Cd5Sn (space group #155), (0001) plane strained biaxially by +2%, remaining dimensions unchanged by DFT (PBE) → density of states within about 0.2 eV of the Fermi level 0.440 states/eV per atom, mean in-plane stress, positive in tension 1.875 GPa
alpha-Sn (space group Fd-3m) by r2SCAN meta-GGA → density of states within about 0.2 eV of the Fermi level 0.029 states/eV per atom, shear modulus (Hill average) 25.37 GPa, Young's modulus (Hill average) 63.74 GPa, elastic constant C11 67.49 GPa, elastic constant C12 31.59 GPa, elastic constant C44 32.00 GPa; vs measured: C11 70 GPa (inelastic neutron scattering data), C12 33 GPa (inelastic neutron scattering data), C44 36.2 GPa (inelastic neutron scattering); Sn (I41/amd): shear modulus 18.4 GPa (cast); Sn (β, I41/amd): Young's modulus 49.9 GPa (293 K)
CaCu5-type LaCo5 by DFT (PBE) → density of states within about 0.2 eV of the Fermi level 1.549 states/eV per atom, spin polarisation near the Fermi level -79.76 %, largest spin moment on one atom 1.483 μB; vs measured: ordered moment 1.6 μB (for Co, 293 K, time-of-flight neutron powder diffraction)
Mg6CdSn (space group P4/mmm) by DFT (PBEsol) → density of states within about 0.2 eV of the Fermi level 0.429 states/eV per atom
TaNbP2 (space group #166) by DFT-LDA → density of states within about 0.2 eV of the Fermi level 0.747 states/eV per atom
WPtPd (space group #44), biaxial ε_∥ = -3.6%, (001) plane by DFT (PBEsol) → density of states within about 0.2 eV of the Fermi level 0.531 states/eV per atom, mean Fermi velocity 5.279 10⁵ m/s, energy relative to the unstrained cell 74.76 meV/atom, mean in-plane stress, positive in tension -23.43 GPa
Sn7Si (space group #8), biaxial ε_∥ = -1.5%, (001) plane by r2SCAN+D3(BJ) → density of states within about 0.2 eV of the Fermi level 0.039 states/eV per atom
VPtSSe3 (space group P3m1) by DFT (PBE) → density of states within about 0.2 eV of the Fermi level 0.463 states/eV per atom, spin polarisation near the Fermi level 76.53 %, largest spin moment on one atom 1.348 μB
Nb2CuAl (space group #47), biaxial ε_∥ = +1%, (001) plane by DFT-LDA → density of states within about 0.2 eV of the Fermi level 0.696 states/eV per atom
B2 NdCd, biaxial ε_∥ = +1%, (110) plane by DFT (PBEsol) → density of states within about 0.2 eV of the Fermi level 4.186 states/eV per atom, mean Fermi velocity 0.931 10⁵ m/s, spin polarisation near the Fermi level 86.14 %, largest spin moment on one atom 3.255 μB, energy relative to the unstrained cell 1.337 meV/atom, mean in-plane stress, positive in tension 0.888 GPa
simple cubic selenium, under 4.5 GPa by DFT (PBEsol) → density of states within about 0.2 eV of the Fermi level 0.447 states/eV per atom, mean Fermi velocity 17.03 10⁵ m/s
Au2AgBi (space group P-6m2) by DFT (PBE) → density of states within about 0.2 eV of the Fermi level 0.413 states/eV per atom, mean Fermi velocity 8.612 10⁵ m/s